Calculated properties

MgZnO2 [No. 115], +2% uniaxial strain along [001]; PBEsol on HSE06 bands with spin–orbit coupling; 300 K electron mobility averaged over x, y and z 216.2 cm² V⁻¹ s⁻¹; longitudinal electron mobility (parallel to stress, 300 K) 214.3 cm² V⁻¹ s⁻¹; electron mobility μ_e at 300 K averaged over directions normal to the stress axis 217.1 cm² V⁻¹ s⁻¹
MgZnSi2N4 [No. 82]; PBEsol on HSE06 bands with spin–orbit coupling; 300 K electron mobility averaged over x, y and z 350.0 cm² V⁻¹ s⁻¹; electron mobility perpendicular to the c axis at 300 K 373.3 cm² V⁻¹ s⁻¹; electron mobility (∥ c, 300 K) 303.4 cm² V⁻¹ s⁻¹; hole mobility at 300 K averaged over x, y and z 28.30 cm² V⁻¹ s⁻¹; hole mobility perpendicular to the c axis at 300 K 29.34 cm² V⁻¹ s⁻¹; μ_h,c (300 K) 26.22 cm² V⁻¹ s⁻¹
Mg2CdZnO4 [No. 115]; PBEsol on HSE06 bands with spin–orbit coupling; 300 K electron mobility averaged over x, y and z 152.7 cm² V⁻¹ s⁻¹; electron mobility perpendicular to the c axis at 300 K 150.6 cm² V⁻¹ s⁻¹; electron mobility (∥ c, 300 K) 157.0 cm² V⁻¹ s⁻¹; electron mobility μ_n (avg. in strained plane, T = 300 K) 150.6 cm² V⁻¹ s⁻¹; mobility of electrons along the normal to the strained plane at T = 300 K 157.0 cm² V⁻¹ s⁻¹
CuPt-ordered InGaP2 [R3m]; PBEsol on HSE06 bands with spin–orbit coupling; 300 K electron mobility averaged over x, y and z 2450 cm² V⁻¹ s⁻¹; electron mobility perpendicular to the c axis at 300 K 2663 cm² V⁻¹ s⁻¹; electron mobility (∥ c, 300 K) 2024 cm² V⁻¹ s⁻¹; electron mobility μ_n (avg. in strained plane, T = 300 K) 2344 cm² V⁻¹ s⁻¹; mobility of electrons along the normal to the strained plane at T = 300 K 2663 cm² V⁻¹ s⁻¹; hole mobility at 300 K averaged over x, y and z 217.2 cm² V⁻¹ s⁻¹; vs lab value: Ga0.5In0.5P (alloy, F-43m): electron mobility = 3000 cm²/(V s) (2e+15 carriers per cm³, 300 K, n-type, undoped), hole mobility = 40 cm²/(V s) (1e+18 carriers per cm³, 300 K, p-type, Zn-doped)
GaAlN2 [No. 26]; PBEsol on HSE06 bands with spin–orbit coupling; 300 K electron mobility averaged over x, y and z 959.8 cm² V⁻¹ s⁻¹; electron mobility μ_n (avg. in strained plane, T = 300 K) 1035 cm² V⁻¹ s⁻¹; mobility of electrons along the normal to the strained plane at T = 300 K 809.9 cm² V⁻¹ s⁻¹; hole mobility at 300 K averaged over x, y and z 40.02 cm² V⁻¹ s⁻¹; ⟨μ_h⟩ in the strained plane (300 K) 32.75 cm² V⁻¹ s⁻¹; component of the hole mobility tensor normal to the strained plane at 300 K 54.57 cm² V⁻¹ s⁻¹; vs lab value: Al0.5Ga0.5N (alloy, P63mc): electron mobility = 33.6 cm²/(V s) (film, doped, 1.4e+18 carriers per cm³, 295 K, Hall mobility, van der Pauw Hall effect); Al0.5Ga0.5N (alloy, wurtzite, P63mc): hole mobility = 2.7 cm²/(V s) (film, 2.2e+17 carriers per cm³, p-type, Mg-doped, on AlN/sapphire template)
GaBP2 [No. 156]; PBEsol on HSE06 bands with spin–orbit coupling; 300 K electron mobility averaged over x, y and z 489.7 cm² V⁻¹ s⁻¹; electron mobility perpendicular to the c axis at 300 K 486.3 cm² V⁻¹ s⁻¹; electron mobility (∥ c, 300 K) 496.4 cm² V⁻¹ s⁻¹; electron mobility μ_n (avg. in strained plane, T = 300 K) 491.4 cm² V⁻¹ s⁻¹; mobility of electrons along the normal to the strained plane at T = 300 K 486.3 cm² V⁻¹ s⁻¹; hole mobility at 300 K averaged over x, y and z 674.2 cm² V⁻¹ s⁻¹
YScAlN3 [No. 156], +2.4% uniaxial strain along [1-100]; PBEsol on HSE06 bands with spin–orbit coupling; 300 K electron mobility averaged over x, y and z 415.3 cm² V⁻¹ s⁻¹; longitudinal electron mobility (parallel to stress, 300 K) 388.3 cm² V⁻¹ s⁻¹; electron mobility μ_e at 300 K averaged over directions normal to the stress axis 428.8 cm² V⁻¹ s⁻¹; hole mobility at 300 K averaged over x, y and z 273.9 cm² V⁻¹ s⁻¹; 300 K mobility of holes in the loading direction 199.9 cm² V⁻¹ s⁻¹; average hole mobility perpendicular to the stress at 300 K 310.9 cm² V⁻¹ s⁻¹
TiSi3C4 [P3m1], +2.4% uniaxial strain along [1-100]; PBEsol on HSE06 bands with spin–orbit coupling (remark: doubtful); 300 K electron mobility averaged over x, y and z 137.9 cm² V⁻¹ s⁻¹; longitudinal electron mobility (parallel to stress, 300 K) 205.0 cm² V⁻¹ s⁻¹; electron mobility μ_e at 300 K averaged over directions normal to the stress axis 104.4 cm² V⁻¹ s⁻¹